Simulation summary

formula & space group & expt. & theory & result \\
\hline
NaLi$_3$CuAgSb$_2$ & Pmm2 & - & r2SCAN+rVV10 & computed lowest direct bandgap 0.74 eV \\
HgCd3Se8 & R-3 & - & HSE06 & computed lowest direct bandgap 1.35 eV \\
MgGa$_2$Si$_2$As$_4$ & C2/m & - & HSE06 & computed lowest direct bandgap 1.39 eV \\
CuV$_3$O$_8$ & P-1 & - & HSE06 & computed lowest direct bandgap 2.59 eV \\
Sr$_3$W$_2$O$_3$N$_4$ & Fmm2 & - & HSE06 & computed lowest direct bandgap 3.02 eV \\
stibiotantalite (TaSbO$_4$) & - & band gap 3.7 eV (powder, diffuse reflectance) & HSE06 & computed lowest direct bandgap 4.21 eV; computed band gap including spin-orbit coupling 4.16 eV \\
Si$_6$Sb$_3$As & Pm & - & HSE06+D3 & computed lowest direct bandgap 1.02 eV; mass per unit volume 4.29 g/cm3; energy relative to the most stable decomposition products 103 meV/atom \\
InAlO$_3$ & R3m & - & HSE06 & computed lowest direct bandgap 4.18 eV; computed band gap including spin-orbit coupling 3.93 eV \\